Computed values

At the the study of a defect (r2SCAN, along one configuration coordinate) level, P_S in PdK2Si5S12 [P4/n] shows a Huang-Rhys factor of the defect of 7.3.
At the r2SCAN+rVV10 (on a learned potential's structures, which DFT didn't relax again where its forces were small, with any size correction from that potential's own relaxations) level, InTlCl2 [P213] (ion: Cl, by: vacancy, directions: 3) shows a 3D Cl vacancy migration barrier of 0.19 eV.
At the r2SCAN+rVV10 level, MoTl7P8O16F16 [C2/m] shows a density ρ of 4.99 g/cm3, an energy relative to the most stable decomposition products of 123 meV atom⁻¹, an E_coh of 4.52 eV atom⁻¹ and a DOS at E_F of 0.00 per eV per atom.
According to r2SCAN, Heusler MnNi2Si has a density ρ of 7.33 g/cm3, an E_coh of 4.74 eV atom⁻¹ and a DOS at E_F of 0.50 per eV per atom.
At the r2SCAN level, the (100) surface of Fe4CaP2 [P42/mnm] shows a WF of 4.6 eV.
At the r2SCAN+rVV10 level, ordered Mg0.75Zn0.25Se [P-43m] shows a ΔE_f of -1.3 eV atom⁻¹.
At the r2SCAN level, CrTiO5 [Pnma] shows a V/N of 14 Å³ per atom.
At the r2SCAN level, PtRhSiAs [Pmn21] shows a V/N of 15 Å³ per atom.
According to rev-vdW-DF2, TaTiS4 [Pmc21] has a density ρ of 5.09 g/cm3, an energy relative to the most stable decomposition products of 6 meV atom⁻¹ and a DOS at E_F of 0.36 per eV per atom.
According to r2SCAN, Ta2S [P4/nmm] has a density ρ of 12.54 g/cm3, an E_coh of 6.96 eV atom⁻¹ and a DOS at E_F of 0.645 per eV per atom.
According to r2SCAN, Bi4Pt11Sc2 [Amm2] has a bulk modulus B_0 of 90 GPa.
At the r2SCAN level, SnNi3 [Pmmn] shows a V/N of 13 Å³ per atom. As measured, SnNi3 (Fm-3m) has a volume of 13.37 Å³/atom (diffraction).
At the r2SCAN level, Al3MoZr2 [P4/mmm] shows a maximum magnetic moment on an individual atom of 0.91 μB, a saturation magnetisation μ_0M_s of 0.00 T, a modulus of the electron spin polarization P(E_F) of 0.00 % and an energy advantage of parallel spin alignment over the best alternative arrangement of -31 meV per magnetic atom.
At the r2SCAN level, Sc2Ba3O6 [I4/mmm] shows a density ρ of 5.38 g/cm3, an energy relative to the most stable decomposition products of -11 meV atom⁻¹ and an E_coh of 6.16 eV atom⁻¹.
According to DD-r2SCANH with spin-orbit coupling, cotunnite-type tin(II) chloride [Pnma] has an energy by which the lowest direct gap exceeds the band gap with the DD-r2SCANH functional of 0.25 eV.
At the r2SCAN level, ZnAu6Ni [Fm-3m] shows a density ρ of 16.70 g/cm3, an energy relative to the most stable decomposition products of 64 meV atom⁻¹, an E_coh of 3.34 eV atom⁻¹ and a DOS at E_F of 0.32 per eV per atom.
At the HSE06 level, TiInCuS4 [Imma] shows a theoretical electronic band gap of 0.6 eV.
According to r2SCAN+rVV10, Gd3KO2NBr3 [Fmmm] has a density ρ of 5.59 g/cm3, an energy relative to the most stable decomposition products of 69 meV atom⁻¹ and an E_coh of 5.49 eV atom⁻¹.
At the r2SCAN level, TaAgTeO6 [P2/c] shows a ΔE_f of -1.7 eV atom⁻¹.
According to r2SCAN, Sc2Te [Pnma] has a shear modulus G of 42 GPa and a modulus of elasticity of 106 GPa.
According to r2SCAN, Sn2Hf4N3 [Cmcm] has a V/N of 16 Å³ per atom.
At the G₀W₀@r2SCAN (with r2SCAN's spin-orbit coupling added) level, diantimony trioxide [Pccn] shows a theoretical spin-orbit-corrected G0W0 minimum direct gap of 3.50 eV and a theoretical direct QP gap minus fundamental QP gap (G_0W_0, SOC included) of 0.00 eV.
According to r2SCAN, InCu2Y2 [P4/mbm] has a shear modulus G of 33.3 GPa and a modulus of elasticity of 87.3 GPa.
At the HSE06 level, BeSi4O9 [C2] shows a theoretical minimum vertical gap between the valence and conduction bands of 7.72 eV, a density ρ of 2.61 g/cm3 and an energy relative to the most stable decomposition products of 28 meV atom⁻¹.